Simulation summary

ZnHfSb [P4/nmm] by HISS → DOS within ~0.4 eV of E_F 0.293 states/eV per atom
TiMoZn4 [F-43m] by PBEsol → ħω_p (directional average) 2.492 eV, mean ρ_0 × λ over crystal directions 24.01 10⁻¹⁶ Ω m², ν_VRH 0.257, longitudinal sound velocity v_l (polycrystalline) 5.826 km/s, speed of sound (shear waves, polycrystal) 3.331 km/s, Debye temperature Θ_D from the average sound velocity 459.2 K
SrPtPb3 [I4mm], at 5 GPa by PBEsol → DOS within ~0.2 eV of E_F 0.319 states/eV per atom
Hf2NbSe6 [R-3, no. 148] by MS-B86bl (remark: doubtful: it includes the strain energy of another functional's geometry) → formation energy from the elements -1.08 eV atom⁻¹
W4TaN5 [P-6m2, no. 187] by PBEsol → cell volume per atom 10.2 Å³/atom
In2Au3As5 [R3m, no. 160], on the lattice of In2Au3Sb5 by PBEsol → frequency of the lowest Γ-point optical mode (negative values denote imaginary frequencies) 16.36 cm^-1
NaRa2O6Br [Fm-3m, no. 225], -1.5% biaxial strain in the (001) plane by PBEsol (remark: without LO-TO splitting) → highest Γ-point phonon frequency 637 cm^-1
pseudocubic Si3P4 [P-43m, no. 215] by LMBJ → electron effective mass m* 0.40 m₀
NaInS2 [R3m, no. 160] by r2SCAN → directionally averaged hole effective mass (harmonic mean) 0.764 m₀
Ga2PAs [P3m1, no. 156], +0.5% biaxial strain in the (0001) plane by r2SCAN → cell volume per atom 21.6 Å³/atom
Al5P4As [Imm2, no. 44] by PBEsol → directionally averaged hole effective mass (harmonic mean) 0.437 m₀, arithmetic mean of the Voigt and Reuss shear moduli 44.50 GPa, VRH Young's modulus 113.4 GPa, ν_VRH 0.275, Vickers hardness (empirical model) 6.720 GPa
In2Al2PSb3 [R3m], -2% biaxial strain in the (0001) plane by r2SCAN (remark: without LO-TO splitting) → highest Γ-point phonon frequency 415 cm^-1
Rb3NbO4 [Imm2, no. 44] by PBEsol → electron effective mass m* 0.58 m₀
SnAs3 [Pmm2] by PBEsol → frequency of the lowest Γ-point optical mode (negative values denote imaginary frequencies) -120.2 cm^-1
CdSe [R3m, no. 160], -3% uniaxial strain along [1-100], other dimensions held by HSE06 → theoretical electronic band gap 1.52 eV; vs experimental value: unstrained CdSe (phase not stated): band gap = 1.8 eV (300 K, direct; wurtzite or zinc blende not distinguished)
r-BN by HSE06 → theoretical electronic band gap 5.36 eV; vs experimental value: optical gap = 5.95 eV (3-layer polytype, 8 K, micro-photoluminescence)